Computed values

Task: estimate the LDA result for CeRuPO (P4/nmm).
Answer: volume 15.2 Å³/atom

Q: What does PET-MAD-S 1.6 (machine-learned potential) give for Zr$_{6}$CN$_{5}$ (C2/m) (ε$_{biax}$ = +1.5% in the (010) plane)?
A: The volume is 12.6 Å³/atom.

Task: estimate the LDA result for ReSnSe$_{4}$ (P-3m1) (at 2 gigapascals).
Answer: density of states within about 0.2 eV of the Fermi level 0.546 states/eV per atom, spin polarisation near the Fermi level 34.98 % and largest spin moment on one atom 0.667 μB

Q: What does PBEsol give for NiCu (Pm-3m) (remark: doubtful)?
A: The density of states within about 0.2 eV of the Fermi level is 1.215 states/eV per atom and the spin polarisation near the Fermi level is -45.84 %.

Task: estimate the optB88-vdW result for SnSiO$_{4}$ (P-3m1).
Answer: energy of formation -1.70 eV/atom

Q: What does PET-OMat-S (machine-learned potential) give for Pb$_{2}$RbCsCl$_{6}$ (P4/mmm)?
A: The volume is 37.5 Å³/atom.

Q: What does PBE give for ScInN2 (R-3m) (-2% biaxial strain in the (0001) plane)?
A: The calculated smallest direct gap is 2.364 eV.

Q: What does PBE+D3(BJ) give for ZnGeN$_{2}$ (P-6m2)?
A: The density of states within about 0.2 eV of the Fermi level is 0.387 states/eV per atom.

Q: What does PBEsol give for BeCd$_{2}$Se$_{3}$ (P3m1) (remark: doubtful)?
A: The static permittivity is 10.8.

Q: What does SCAN give for Mg$_{2}$Pt (Fm-3m)?
A: The energy of formation is -0.80 eV/atom.
Experiment gives Mg2Pt (I4/mcm) a formation enthalpy of -196 kJ/mol (at 298 K, by solution calorimetry).

Task: estimate the revPBE result for VNbTaN$_{3}$ (P3m1) (uniaxially strained by +1.5% along [0001]) (remark: doubtful).
Answer: density of states within about 0.2 eV of the Fermi level 0.102 states/eV per atom

Q: What does r²SCAN+rVV10 give for Al$_{4}$Ce (I4/mmm) (remark: doubtful)?
A: The density of states within about 0.2 eV of the Fermi level is 0.725 states/eV per atom and the spin polarisation near the Fermi level is 32.36 %.